Calculations on Na15CuMo8O32 [R-3m] with r2SCAN yield a volume of 13.1 Å³/atom. With r2SCAN, we obtain for BaAu2SnSe4 [P422, tetragonal] a volume of 28.9 Å³/atom. Calculations on Nb7Ir22Zn7 [C2/m, monoclinic] with r2SCAN yield a volume of 14.7 Å³/atom. With r2SCAN, we obtain for Nb11VB23H [Cm, monoclinic] a volume of 9.1 Å³/atom. Calculations on Zr2CO [Fd-3m, cubic] with r2SCAN yield a volume of 12.7 Å³/atom. Calculations on AgSb2O6 [Imma, orthorhombic] with r2SCAN yield a volume of 14.9 Å³/atom. With r²SCAN+rVV10, we obtain for Cs8Na2In2OS7 [P1, triclinic] a volume of 32.9 Å³/atom. Calculations on Al7C3N3 [P63mc, hexagonal] with r2SCAN yield a volume of 11.0 Å³/atom. Measurements on it find a volume of 10.99 Å³/atom (diffraction). With r²SCAN+rVV10, we obtain for LiSc2Te4 [R-3m] a volume of 27.8 Å³/atom. Calculations on MgAl2O4 [P213, cubic] with r2SCAN yield a volume of 9.4 Å³/atom. As measured, MgAl2O4 (Fd-3m) has a volume of 9.87 Å³/atom (diffraction). Calculations on Mg2NiIr5B2 [P4/mbm, tetragonal] with r2SCAN yield a volume of 12.6 Å³/atom. With HSEsol, we obtain for CdGeN2 [I-42d, tetragonal] a volume of 12.7 Å³/atom. With r2SCAN, we obtain for Y6ZrTe8 [P-1, triclinic] a volume of 30.2 Å³/atom. Calculations on V5W4S [Cmcm, orthorhombic] with PBEsol yield a volume of 14.0 Å³/atom. Calculations on Ge3SiO8 [P3221] with HSE06 yield a volume of 13.8 Å³/atom. Calculations on Li6MgHfO6 [R3, rhombohedral] with r2SCAN yield a volume of 9.4 Å³/atom. With HSEsol, we obtain for Sr2InGaO5 [Ima2] a volume of 14.2 Å³/atom. With r2SCAN, we obtain for WNiB [Cmcm, orthorhombic] (NSP calculation) a volume of 10.4 Å³/atom. With r2SCAN, we obtain for Zr4Au2C3 [P-3m1, trigonal] a volume of 15.5 Å³/atom. With r2SCAN, we obtain for Hf3Ni3Sb4 [I-43d, cubic] a volume of 18.5 Å³/atom. Calculations on BeAl2SiN4 [I-42m] with r²SCAN+rVV10 yield a volume of 9.4 Å³/atom. Calculations on MgB2C2 [Pbcm, orthorhombic] with r2SCAN yield a volume of 9.4 Å³/atom. With HSE06, we obtain for TlCaPb2SnV3O12 [P-1, triclinic] a volume of 18.0 Å³/atom. With r2SCAN, we obtain for NdErNi [Cmcm, orthorhombic] a volume of 24.6 Å³/atom.